Computed values

rVV10 predicts that monoclinic C₁₀H₈Br₂Fe (space group No. 4) (at p = 3 GPa) has a V/N of 9.9 Å3/atom. Experiment gives C10H8Br2Fe (P21) at ambient pressure a volume of 11.53 Å³/atom (100 K, diffraction).

DFT-r2SCAN gives MnIr3Al2 (space group P4/mmm) (remark: not the ground state; without LO-TO splitting) a highest Γ-point phonon frequency of 416 cm⁻¹.

HLE17 gives Al5Ga3P6Sb2 (space group Cm) a CBM effective mass of 0.19 m_0.

Stillinger-Weber (force field) gives rhombohedral ordered Cd₀.₆Hg₀.₄S₀.₂Te₀.₈ (space group No. 160) a G_Hill of 19.72 GPa, a Young's modulus E in the Hill approximation of 51.77 GPa, an elastic stiffness constant C11 of 74.27 GPa, an elastic stiffness constant C12 of 32.60 GPa, an elastic stiffness constant C13 of 30.54 GPa and an elastic stiffness constant C33 of 78.25 GPa.